First-principles data

| crystal | symmetry | system | functional | volume [A^3/atom] | measured |
|---|---|---|---|---|---|
| ZnPt3V2 | P4/mmm | -0.75% uniaxial strain along [001] | PBEsol | 13.8 | - |
| Al2In3Zr3 | P-62m | - | r2SCAN | 21.0 | - |
| Rh2RuHfB | P4/mmm | - | OFR2 | 13.6 | - |
| rhombohedral YOCl | - | - | r²SCAN+D3(BJ)-ATM | 19.4 | YOCl (P4/nmm): volume 16.75 Å³/atom (diffraction) |
| Al3CuRu2 | P3m1 | - | r2SCAN | 13.9 | - |
| AgZr2Sc2 | I4/mmm | - | HSE03 | 22.4 | - |
| BiIrTi | F-43m | - | LDA | 19.8 | - |
| YGa4AlP6 | P3m1 | - | PBEsol | 21.6 | - |
| NiSn | P63/mmc | - | r2SCAN | 17.0 | volume 18.18 Å³/atom (diffraction) |
| AuLiBa2As2 | P-6m2 | +1% biaxial strain in the (10-10) plane | PBEsol | 26.7 | - |
| W4Si3Ge5 | Imm2 | at 15 GPa | r²SCAN+SOC | 13.5 | - |
| Pb6Se2S3 | C2 | - | PBEsol | 27.8 | - |
| ZnMg3O4 | Pmmm | -1.2% biaxial strain in the (001) plane | vdW-DF2 | 10.0 | - |
| TaAlBa2O6 | Fm-3m | - | HSE06 | 12.6 | - |
| Bi2Au2O2SSe | P4mm | - | LDA | 17.8 | - |
| VGaO4 | I4_1/a | - | PBEsol | 12.3 | - |
| hexagonal MoP | - | +1% biaxial strain in the (0001) plane | optB88-vdW | 14.9 | unstrained MoP (P-6m2): volume 14.35 Å³/atom (diffraction) |
| Ni2Ge | P6_3/mmc | +2% biaxial strain in the (0001) plane | PET-OMat-S (machine-learned potential) | 12.2 | - |
| AlPt2W | P4/mmm | - | TM | 14.7 | - |
| CrV2Ti3N6 | C2/m | - | r2SCAN | 9.2 | - |
| LaAg4In | Cmmm | - | SOGGA | 20.9 | - |
| SnTiO4 | I-4m2 | - | PET-OMAD-S+D3(BJ) (machine-learned potential) | 12.5 | - |
| Al3InPAsSb2 | Amm2 | - | PBEsol+D3(BJ)-ATM | 25.7 | - |
| SnGe4Si | Imm2 | at 4.5 GPa | HSE06 | 22.9 | - |